With r²SCAN, we obtain for tetragonal MnFeAs (P4/nmm, no. 129) a volume per atom of 14.7 Å³ per atom. Experiment gives it a volume of 14.00 Å³/atom (diffraction).
With r²SCAN, we obtain for Al6Si4C7N2 (R-3m) (no spin) a volume per atom of 10.8 Å³ per atom.